1. half-Heusler hafnium nickel stannide, -1.5% uniaxial strain along [111]: DFT-LDA calculated smallest direct gap 0.992 eV
2. tetragonal MgCd₅As₄ (magnesium cadmium arsenide) in P-42m, no. 111: PET-OMAD-S (machine-learned potential) (remark: without LO-TO splitting) highest zone-center phonon frequency 241 cm-1
3. trigonal TaWN₂ (tantalum tungsten nitride) in P3m1, no. 156: GGA-PBE volume 12.6 Å³/atom
4. hexagonal intermetallic LaAuIn in P-62m, no. 189: GGA-PBEsol calculated band gap 0.00 eV
5. hexagonal SiGe₃ in P-6m2, no. 187, +2% uniaxial strain along [1-100], other dimensions held: MACE-MPA-0 (machine-learned potential) energy relative to the unstrained cell 3.848 meV/atom, uniaxial stress, positive in tension 2.663 GPa
6. tetragonal BaCaHf₂O₆ (barium calcium hafnium oxide) in P4/mmm, no. 123: r2SCAN meta-GGA (remark: doubtful: it includes the strain energy of another functional's geometry) formation energy -3.66 eV/atom
7. hexagonal SiSbAsO₇ in P6₃, no. 173, +1.6% biaxial strain in the (11-20) plane: PET-MAD-S 1.6 (machine-learned potential) energy relative to the unstrained cell 3.534 meV/atom, mean in-plane stress, positive in tension 2.581 GPa
8. monoclinic intermetallic Rh₂NiCu in Cm, no. 8, -1.5% uniaxial strain along [100]: PET-OMat-S (machine-learned potential) energy relative to the unstrained cell 1.611 meV/atom, uniaxial stress, positive in tension -2.685 GPa
9. monoclinic Na₂NiGeO₄ in Pc, no. 7: r2SCAN meta-GGA largest spin moment on one atom 1.690 μB
10. trigonal Zn₂SSe in P3m1, no. 156, +2.4% biaxial strain in the (0001) plane, other dimensions held: mBJ (remark: doubtful: the pseudopotential, basis or grid may have caused an error) calculated smallest direct gap 2.902 eV
11. monoclinic BaSrTi₂O₆ (BST 50/50) in Cm, no. 8, +3% biaxial strain in the (001) plane, other dimensions held: MACE-MPA-0 (machine-learned potential) energy relative to the unstrained cell 15.02 meV/atom, mean in-plane stress, positive in tension 5.426 GPa
12. MoPt in P-6m2, on the lattice of MoRu: PW91 density of states within about 0.2 eV of the Fermi level 0.746 states/eV per atom, mean Fermi velocity 5.783 10⁵ m/s
13. tetragonal Mg₂CoSi₂O₇ in P-42₁m, no. 113: PBE+U volume 12.1 Å³/atom
14. Ge in P43212: GGA-PBE bulk modulus 52 GPa; vs lab value: bulk modulus 76 GPa (Ge-III, st12, pressure derivative fixed at 5, compression)
15. VAsCl in Amm2: DFT-LDA net magnetic moment 0.00 μB/atom
16. HfZrSnS6 in P3m1, +1% biaxial strain in the (0001) plane: HSE06@PBE calculated band gap 1.77 eV
17. cubic Fe₄N (tetrairon mononitride) in P-43m, no. 215: r2SCAN meta-GGA net magnetic moment 1.89 μB/atom; vs lab value: Fe4N (γ′, antiperovskite, Pm-3m): saturation moment per atom 1.77 μB (0 K)
18. NiPS3 in C2/m, +1.2% uniaxial strain along [010]: PBE+D3(BJ) (remark: not the ground state) lattice constant a 5.744 Å, lattice constant b 10.09 Å, lattice constant c 6.434 Å, density 3.466 g/cm³, mean distance to the nearest neighbour 2.122 Å, shortest distance from S to its first shell of neighbours 2.049 Å; vs lab value: NiPS3 (C2/m): a = 5.808, b = 10.095, c = 6.63 Å (powder X-ray diffraction, on the paper's own axes)
19. Zn3InAlO6 in R3m: r2SCAN meta-GGA lattice constant a 3.253 Å, lattice constant c 41.37 Å, density 5.703 g/cm³, mean distance to the nearest neighbour 1.953 Å, shortest distance from O to its first shell of neighbours 1.875 Å, longest distance from O to its first shell of neighbours 2.181 Å
20. tetragonal intermetallic Fe₂Co₃Cu₃ in P4mm, no. 99, +2.4% biaxial strain in the (001) plane: GGA-PBE volume 11.7 Å³/atom
21. rhombohedral ZrTa₃AlC₅ (zirconium tantalum aluminum carbide) in R3m, no. 160, -2.25% uniaxial strain along [0001]: LAK density of states within about 0.2 eV of the Fermi level 0.196 states/eV per atom
22. tetragonal ScBN₂ in P4/mmm, no. 123: GGA-PBE (remark: without LO-TO splitting) highest zone-center phonon frequency 693 cm-1
23. monoclinic Hf₃Zr₂C₂N₃ in Cm, no. 8, +3% biaxial strain in the (100) plane, other dimensions held: GGA-PBE mean distance to the nearest neighbour 2.307 Å, shortest distance from Zr to its first shell of neighbours 2.334 Å, longest distance from Zr to its first shell of neighbours 2.432 Å
24. tetragonal Ti₄NbN₅ (titanium niobium nitride) in I4/m, no. 87: PET-OMat-S (machine-learned potential) lowest optical phonon at the zone centre (negative if imaginary) 133.8 cm⁻¹
25. tetragonal Ba₃HfNb₂O₉ (barium hafnium niobium oxide) in P4/mmm, no. 123: r2SCAN meta-GGA formation energy -3.36 eV/atom
26. tetragonal TiSi₄C₅ in I-4m2, no. 119: GGA-PBEsol density 3.374 g/cm³, mean distance to the nearest neighbour 1.902 Å, lattice constant a 3.116 Å, lattice constant c 22.32 Å, mean distance from the Ti site to its 4 nearest neighbours 2.009 Å
27. hexagonal MoN (molybdenum mononitride) in P-6m2, no. 187, on the lattice of NbN: GGA-PBE mean distance to the nearest neighbour 2.235 Å, mean distance from the Mo site to its 6 nearest neighbours 2.235 Å
28. monoclinic ZrTiO₄ (zirconium titanate) in P2₁/m, no. 11: GGA-PBE hole mass (harmonic mean over directions) 2.064 m_e
29. orthorhombic HgTlTe (mercury thallium telluride) in Pnma, no. 62: HSE06 hybrid DFT calculated band gap 0.00 eV
30. trigonal WReS₃Se in P3m1, no. 156: PBE+D3(BJ) formation energy -0.55 eV/atom
31. monoclinic YInSi₂O₇ in C2, no. 5, -1% uniaxial strain along [001]: GGA-PBE hole mass (harmonic mean over directions) 2.422 m_e, energy relative to the unstrained cell 0.540 meV/atom, uniaxial stress, positive in tension -1.212 GPa
32. LaYAl2O6 in R32, +2% biaxial strain in the (0001) plane: GGA-PBE strain normal to the (0001) plane -0.905 %